{"compound": "Na3Ir4Ge4", "space_group": "I-43m", "method": "r2SCAN", "average volume per atom [Å³ per atom]": 19.4}
{"compound": "MgF2·4H2O", "space_group": "C2/m", "method": "r2SCAN+D3", "average volume per atom [Å³ per atom]": 9.1}
{"compound": "Tm2WO6", "space_group": "P312", "method": "PBE", "average volume per atom [Å³ per atom]": 13.3}
{"compound": "AgUF6", "space_group": "P42/m", "method": "PBEsol", "average volume per atom [Å³ per atom]": 14.8}
{"compound": "NiIr5Cu4", "space_group": "P4/n", "method": "PBE", "average volume per atom [Å³ per atom]": 13.2}
{"compound": "LiPbOBr", "space_group": "Pnma", "method": "r2SCAN+rVV10", "average volume per atom [Å³ per atom]": 21.8}
{"compound": "LiOH·2H2O", "space_group": "P1", "method": "r2SCAN+rVV10", "average volume per atom [Å³ per atom]": 7.0}
{"compound": "NiCoS4", "space_group": "P21/c", "method": "PBE", "average volume per atom [Å³ per atom]": 14.3}
{"compound": "MnH(NH2)", "space_group": "Pma2", "method": "r2SCAN+rVV10", "average volume per atom [Å³ per atom]": 9.1}
{"compound": "Ru2WIn", "space_group": "Fm-3m", "method": "r2SCAN", "average volume per atom [Å³ per atom]": 15.6}
{"compound": "RbCuCl3", "space_group": "P4/mbm", "method": "r2SCAN", "average volume per atom [Å³ per atom]": 24.5, "measured": "RbCuCl3 (Pbcn): volume = 25.63 Å³/atom (diffraction)"}
{"compound": "Na2GeSe3", "space_group": "P21/c", "method": "r2SCAN+rVV10", "average volume per atom [Å³ per atom]": 25.9}
{"compound": "Ca2N", "space_group": "P-3m1", "method": "r2SCAN+rVV10", "average volume per atom [Å³ per atom]": 23.8, "measured": "Ca2N (R-3m): volume = 24.02 Å³/atom (298 K, diffraction)"}
{"compound": "matlockite-type BaClF", "space_group": "P4/nmm", "method": "PBE0", "average volume per atom [Å³ per atom]": 23.6, "measured": "volume = 23.56 Å³/atom (diffraction)"}
{"compound": "TlSBr7", "space_group": "R3m", "method": "r2SCAN+rVV10", "average volume per atom [Å³ per atom]": 49.6}
{"compound": "Tb3AuO6", "space_group": "P-1", "method": "r2SCAN", "average volume per atom [Å³ per atom]": 13.7}
{"compound": "TlYbF3", "space_group": "Pm-3m", "method": "r2SCAN+rVV10", "average volume per atom [Å³ per atom]": 17.9}
{"compound": "BaVF7", "space_group": "P312", "method": "r2SCAN+U", "average volume per atom [Å³ per atom]": 14.3}
{"compound": "TiNiP", "space_group": "P-62m", "method": "r2SCAN", "average volume per atom [Å³ per atom]": 12.4}
{"compound": "Al3CrO6", "space_group": "Cmc21", "method": "r2SCAN+U", "average volume per atom [Å³ per atom]": 9.3}
{"compound": "NdRu2B2", "space_group": "Fddd", "method": "PBE", "average volume per atom [Å³ per atom]": 14.9}
{"compound": "Li2MnCl4", "space_group": "C2/m", "method": "r2SCAN", "average volume per atom [Å³ per atom]": 20.3}
{"compound": "Fe3O4", "space_group": "Imma", "method": "r2SCAN", "average volume per atom [Å³ per atom]": 10.4, "measured": "Fe3O4 (Fd-3m): volume = 10.57 Å³/atom (diffraction)"}
{"compound": "Ti2CdC", "space_group": "P63/mmc", "method": "r2SCAN", "average volume per atom [Å³ per atom]": 14.9}